alpha-MnS (Fm-3m): calculated and measured properties

Volume
- experiment: 17.82 Å³/atom (diffraction)
- calculated, vdW-DF2: 18.52 Å³/atom
- calculated, SCAN: 17.1 Å³/atom
- calculated, PBE0: 17.64 Å³/atom
- calculated, revTPSS: 16.79 Å³/atom
- calculated, BLYP: 17.99 Å³/atom
- calculated, BEEF-vdW: 17.71 Å³/atom
- calculated, GGA-PBE: 16.89 Å³/atom
- calculated, LDA: 13.82 Å³/atom
- calculated, HSE: 17.63 Å³/atom
- calculated, r2SCAN+U+rVV10: 17.58 Å³/atom
- calculated, r²SCAN: 17.25 Å³/atom
- calculated, r2SCANh: 17.51 Å³/atom
- calculated, HSE06+D3: 16.72 Å³/atom
- calculated, GGA-PBEsol: 15.61 Å³/atom

Bulk modulus
- experiment: 72 GPa (alabandite, powder, isothermal, static compression)
- experiment: 74 GPa (powder, X-ray diffraction in a diamond anvil cell)
- experiment: 81 GPa (298 K, isothermal)
- calculated, r2SCAN+rVV10: 87 GPa
- calculated, r2SCAN+U+rVV10: 86 GPa
- calculated, GGA-PBE: 77 GPa
- calculated, PET-OMat-S (machine-learned potential): 61.73 GPa
- calculated, GGA-PBEsol: 70.37 GPa
- calculated, r²SCAN: 84 GPa

Néel temperature
- experiment: 160 K (α, approximate)
- experiment: 165 K (alabandite)
- calculated, r2SCAN+rVV10 fit to orders, Monte Carlo: 206 K
- calculated, r2SCAN linear response, Monte Carlo: 182 K

Formation energy
- experiment: -214 kJ/mol, or -1.11 eV/atom (formation enthalpy, 298 K, thermochemical tables)
- experiment: -205 kJ/mol, or -1.0624 eV/atom (formation enthalpy, 298 K)
- experiment: -213.38 kJ/mol, or -1.1058 eV/atom (formation enthalpy, 298 K)
- calculated, SCAN: -0.994 eV/atom
- calculated, PBE0: -1.185 eV/atom
- calculated, vdW-DF-cx: -0.592 eV/atom
- calculated, GGA-PBE: -0.525 eV/atom
- calculated, GGA-PBEsol: -0.51 eV/atom
- calculated, BEEF-vdW: -0.718 eV/atom
- calculated, rev-vdW-DF2: -0.59 eV/atom
- calculated, r2SCAN+D4: -1.127 eV/atom
- calculated, revPBE: -0.562 eV/atom
- calculated, HSE: -1.171 eV/atom
- calculated, r²SCAN: -1.076 eV/atom
- calculated, PBE+U: -0.958 eV/atom
- calculated, LDA: -0.303 eV/atom
- calculated, optB86b-vdW: -0.599 eV/atom

Static dielectric constant
- experiment: 20 (powder, analysis of reststrahlen reflectance)
- calculated, r2SCAN and HSE06: 22.6
- calculated, r2SCAN+rVV10, with HSE06's ε∞: 21.3

Cohesive energy
- experiment: 773 kJ/mol, or 4.01 eV per atom (heats of formation)
- experiment: 773.7 kJ/mol, or 4.009 eV per atom (enthalpy of atomisation at 298 K)
- experiment: 182.6 kcal/mol, or 3.959 eV per atom (NaCl type)
- calculated, r2SCAN+rVV10: 4.36 eV/atom
- calculated, GGA-PBE: 3.9 eV/atom
- calculated, r²SCAN: 4.17 eV/atom

Debye temperature
- experiment: 420 K (NaCl type, from elastic constants)
- calculated, GGA-PBEsol: 422.8 K
- calculated, r²SCAN: 423.3 K
- calculated, PET-OMat-S (machine-learned potential): 437.3 K

Curie-Weiss temperature
- experiment: -528 K (fcc lattice of Mn ions)
- calculated, r2SCAN+rVV10 fit to orders: -679 K

Electronic dielectric constant
- experiment: 6.8 (powder, analysis of reststrahlen reflectance)
- experiment: 6.2 (α)
- calculated, r2SCAN shifted to the HSE06 gap: 6.96
- calculated, HSE06, on the structure from r2SCAN+rVV10: 7.09
- calculated, r2SCAN and HSE06: 7.02
- calculated, HSE: 7.02

Lattice constant a
- experiment: 5.202 Å (rock salt, 130 K)
- experiment: 5.223 Å (rock salt)
- experiment: 5.21 Å (NaCl type (B1), 299 K)
- experiment: 5.223 Å (rock salt, 298 K, X-ray diffraction)
- calculated, r²SCAN: 5.169 Å
- calculated, B3LYP: 5.274 Å
- calculated, HSEsol: 5.151 Å
- calculated, OFR2: 5.086 Å
- calculated, GGA-PBE: 5.132 Å
- calculated, revPBE: 5.189 Å
- calculated, HSE: 5.206 Å
- calculated, SCAN: 5.152 Å
- calculated, LDA: 4.8 Å
- calculated, r2SCAN+D4: 5.144 Å
- calculated, PBE0: 5.206 Å
- calculated, LAK: 5.246 Å
- calculated, r2SCANh: 5.194 Å
- calculated, PBE+U: 5.277 Å